In experiments on NbAs2 (C2/m), the volume is 18.01 Å³/atom (295 K, diffraction). r²SCAN gives NbAs₂ (space group No. 12) (starting from the C2 structure) a volume per atom of 18 Å^3/atom.
SevenNet-0 (machine-learned potential) predicts that Be₃CdHg₃S₇ (space group No. 160) ([0001] axis strained uniaxially by -1%) has a volume per atom of 21 Å^3/atom.
PET-OMat-S (machine-learned potential) gives In₂B₃N₅ (space group No. 119) (pressure: 8 GPa) a volume per atom of 9 Å^3/atom.
PBEsol predicts that Zr₂Co₂Li (space group No. 71) has a volume per atom of 15 Å^3/atom.
OFR2 gives Hf4WC2N3 (space group I4mm) a volume per atom of 11 Å^3/atom.
PBEsol gives Pb₆SSe₄Te (space group No. 156) (+1.2% (0001) biaxial strain) a volume per atom of 29 Å^3/atom.
HSE06 gives Pb₂CdSnS₄ (space group No. 166) a volume per atom of 24 Å^3/atom.
vdW-DF3-opt2 gives ordered TiS₁.₅Te₀.₅ (space group No. 156) a volume per atom of 21 Å^3/atom.
LDA gives Ta4RhNi (space group I422) a volume per atom of 16 Å^3/atom.
HSE06 gives CoC₆N₆H₃ (space group No. 162) a volume per atom of 13 Å^3/atom.
PBEsol gives Ba6Ni5S15 (space group R32) a volume per atom of 22 Å^3/atom.
EAM (force field) gives TiCu5 (space group F-43m) (+0.5% uniaxial strain along [110]) a volume per atom of 13 Å^3/atom.
r²SCAN gives Mg2Pt9Au (space group P4/mmm) a volume per atom of 15 Å^3/atom.
r²SCAN+D3(BJ) gives Hf4ZrSSe9 (space group P3m1) a volume per atom of 25 Å^3/atom.
r²SCAN predicts that MgAlGaHfO₆ (space group No. 146) has a volume per atom of 10 Å^3/atom.
optPBE-vdW gives In₅GaP₃Sb₃ (space group No. 156) a volume per atom of 31 Å^3/atom.
rMS-RPBEl predicts that V₆ON₅ (space group No. 139) has a volume per atom of 10 Å^3/atom.
PBEsol gives ZnFe₃S₄ (space group No. 215) (remark: not the ground state; doubtful) a volume per atom of 15 Å^3/atom.
As measured, C8H7Cl4N2O2 (P21/m) at ambient pressure has a volume of 11.99 Å³/atom (100 K, diffraction). rVV10 predicts that C₈H₇Cl₄N₂O₂ (space group No. 11) (pressure: 1.5 GPa) has a volume per atom of 11 Å^3/atom.
Experimentally, unstrained CuInTe2 (I-42d) has a volume of 29.33 Å³/atom (diffraction). r²SCAN predicts that CuInTe₂ (space group No. 122) (-1% (001) biaxial strain) has a volume per atom of 30 Å^3/atom.
PBEsol gives Al₆O (space group No. 166) a volume per atom of 21 Å^3/atom.
In experiments on unstrained Y2Si2O7 (C2/m), the volume is 12.92 Å³/atom (280 K, diffraction). PET-MAD-S 1.6 (machine-learned potential) predicts that Y2Si2O7 (space group Fd-3m) (-0.5% uniaxial strain along [110]) has a volume per atom of 10 Å^3/atom.
PBEsol predicts that VCu₃ (space group No. 194) (remark: not the ground state) has a volume per atom of 12 Å^3/atom.
HSE06 predicts that KTaN₂ (space group No. 227) has a volume per atom of 22 Å^3/atom.